First-principles data

When orthorhombic SnAs3 (space group Pmm2, no. 25) is calculated with DFT (LDA), the volume is 21.7 Å³/atom.
When tetragonal Ti2AuAg3 (space group P4mm, no. 99) (keeping the Sc2AuAg3 lattice) is calculated with DFT-HSE06, the density of states within about 0.2 eV of the Fermi level is 0.351 states/eV per atom, the spin polarisation near the Fermi level is 8.99 % and the largest spin moment on one atom is 0.973 μB.
We ran PET-OMAD-S (machine-learned potential) on tetragonal TaNbCu3Al3 (space group P4mm, no. 99) (+3% isotropic strain within the (001) plane) (remark: without LO-TO splitting) and found that its top optical phonon is 313 cm-1.
When trigonal WVS3Se (space group P3m1, no. 156) (+0.5% isotropic strain within the (0001) plane) is calculated with r2SCAN+D3(BJ), the lowest optical phonon at the zone centre (negative if imaginary) is 30.49 cm⁻¹.
When Ni2Ga2Al (space group P-3m1) is calculated with HSE12 (remark: without LO-TO splitting), the top optical phonon is 354 cm-1.
When monoclinic LiH2I (space group P21/m, no. 11) is calculated with r2SCAN+D4, the volume is 19.8 Å³/atom.
When cubic Li2TiTeO6 (space group Fm-3m, no. 225) is calculated with DFT-PBEsol, the lowest optical phonon at the zone centre (negative if imaginary) is -209.4 cm⁻¹, the mean electronic relative permittivity is 4.994, the onset of strong absorption (10 per μm) is 3.170 eV, the reflectance at 589 nm is 17.67 %, the refractive index at 589 nm is 2.450 and the extinction coefficient at 589 nm is 0.000.
We ran MACE-MPA-0 (machine-learned potential) on Ba3BeN2S (space group P4/mmm) (remark: without LO-TO splitting) and found that its top optical phonon is 1156 cm-1.
When monoclinic LiNaZnS2 (space group C2/c, no. 15) is calculated with DSH, the calculated band gap is 5.07 eV. Experiment gives LiNaZnS2 (alloy, P-3m1) a band gap of 3.41 eV (UV-Vis transmission).
We ran PET-OMat-S (machine-learned potential) on orthorhombic BiCuO4 (space group Cmmm, no. 65) (+1% equibiaxial strain in (001), other strain components zero) (remark: without LO-TO splitting) and found that its top optical phonon is 518 cm-1.
When monoclinic ordered ZnSe0.6S0.2Te0.2 (space group Cm, no. 8) (+1% isotropic strain within the (001) plane) is calculated with DFT-PBEsol, the volume is 22.9 Å³/atom.
We ran vdW-DF2 on rhombohedral CaMg2WO6 (space group R3, no. 146) (remark: doubtful) and found that its hole mass (harmonic mean over directions) is 4.510 m_e.